First-principles data

| Compound | Space group | Case | Method | Remark | Result | expt. |
|---|---|---|---|---|---|---|
| intermetallic Mo2RhPt | Pmmm, #47 | - | GGA-PBEsol | - | bulk modulus 299 GPa | - |
| intermetallic Nb5Mo | Cmmm, #65 | - | optB86b-vdW | - | calculated band gap 0.00 eV | - |
| intermetallic HfTiMnPt | P4mm, #99 | - | r²SCAN | - | density 12.69 g/cm³; mean distance to the nearest neighbour 2.683 Å; lattice constant a 3.181 Å; lattice constant c 6.160 Å; mean distance from the Pt site to its 14 nearest neighbours 2.935 Å | - |
| intermetallic V4Ni | C2/m, #12 | +3% biaxial strain in the (001) plane, other dimensions held | MS-B86bl | - | calculated band gap 0.00 eV | - |
| MnP-type WP | Pnma | +4.5% biaxial strain in the (001) plane | HSE | - | volume 15.1 Å³/atom | unstrained WP (Pnma): volume 14.39 Å³/atom (diffraction) |
| AsAuTe4 | C2/m, #12 | at 1.5 GPa | optB88-vdW | - | density of states within about 0.2 eV of the Fermi level 0.503 states/eV per atom | - |
| Ba2SrO3 (barium strontium oxide) | Cmcm, #63 | at 4.5 GPa | r²SCAN | - | lattice constant a 11.02 Å; lattice constant b 6.273 Å; lattice constant c 6.369 Å; density 6.190 g/cm³; mean distance to the nearest neighbour 2.587 Å; shortest distance from O to its first shell of neighbours 2.540 Å | - |
| In4SSe5 | C2/m, #12 | - | HSE | doubtful | calculated smallest direct gap 0.568 eV | - |